TaAu, (101)-oriented film, parent-cubic {221} orientation, thickness of about 8 Å, with replacement of the outermost gold by mercury by v2-sregTM => DOS within ~0.2 eV of EF 0.722 states/eV per atom
Sr2Zn2Sb2O (P63/mmc), B substitutional on Zn, sublattice concentration 1/12 by PET-OMat-S (machine-learned potential) => substitutional energy 1.21 eV
Ca4CoNiO6 (C2/m) by PBEsol => cell volume per atom 12.0 Å³/atom
Sc2IrAl (Fm-3m), neutral Al-site vacancy, 32-atom cell, μi = μi(pure element) by HSE06 (remark: doubtful: it includes the strain energy of another functional's geometry) => E_f 0.75 eV
In2BiO5(100) (C2/c), film thickness 10.3 Å by BEEF-vdW (remark: doubtful: the cells may differ in a second way, such as a distortion that only some of them made, so their differences needn't come from the stated change) => calculated Eg 0.00 eV
Ir7Co (Fm-3m), Pd substitutional on Co, sublattice concentration 1/4 by PBEsol => substitutional energy 0.27 eV
Ta2Sn3S2Se8 (P3m1), N substitutional on S (next to 3 Ta), sublattice concentration 1/6 by r2SCAN+D3(BJ) => DOS within ~0.4 eV of EF 0.308 states/eV per atom
Ti2Zn5Si(100) (Pbam), film thickness 8.2 Å by r2SCAN => DOS within ~0.2 eV of EF 0.585 states/eV per atom
Ba3Y2MoO9 (P-3m1), neutral O vacancy (6-fold site), 30-atom cell by TM => calculated width of the largest electronic gap close to EF 1.532 eV, calculated gap between the highest occupied and lowest unoccupied levels 0.000 eV
RbCuO2 (Cmcm) by HSE06 => cell volume per atom 19.7 Å³/atom; vs observed: volume = 19.50 Å³/atom (diffraction)
Ta6W5Mo (Immm), neutral Ta vacancy (next to 2 Mo and 6 W), 24-atom cell, from the pure elements by PBEsol => E_f 5.10 eV
HfZr2CN2 (I4/mmm) by PBEsol => elastic stiffness constant C33 553.5 GPa, elastic stiffness constant C44 155.4 GPa, Poisson's ratio (Hill) 0.220, longitudinal acoustic velocity (polycrystalline average) 7.369 km s⁻¹, transverse acoustic velocity vT in polycrystalline form 4.413 km s⁻¹, θD from the mean sound velocity 635.7 K
ZnMoN2 (P63mc) by HSE06 => calculated direct gap Eg,dir 2.044 eV
LaNiGe2 (Pnma), (001) surface, 5.2 Å film by LDA (remark: doubtful: it includes the strain energy of another functional's geometry) => surface formation energy 1.38 J/m2
SrAuZnSi2 (I-4m2) by rev-vdW-DF2 => DOS within ~0.2 eV of EF 0.228 states/eV per atom
Ti2Co3Si (P63/mmc) by optB88-vdW (remark: doubtful: it includes the strain energy of another functional's geometry) => ΔEf -0.59 eV per atom